{"formula": "YAB (YAl3B4O12)", "case": "at a pressure of 16 GPa", "xc": "DFT-LDA", "calculated smallest direct gap [eV]": 5.538, "experiment": "YAl3B4O12 (R32) at ambient pressure: optical gap 7.5 eV (ultraviolet transmission cutoff)"}
{"formula": "SrSiV2O8", "sg": "P-3m1", "xc": "r2SCAN meta-GGA", "remark": "doubtful: the cell's symmetry or starting geometry may have kept it from a lower structure", "calculated smallest direct gap [eV]": 3.307}
{"formula": "Tl4CdHgSi2S8", "sg": "P-42m", "xc": "vdW-DF-cx", "calculated smallest direct gap [eV]": 1.125}
{"formula": "Cd4MgHgSe4Te2", "sg": "Pmm2", "xc": "HSE06 hybrid DFT", "calculated smallest direct gap [eV]": 1.123}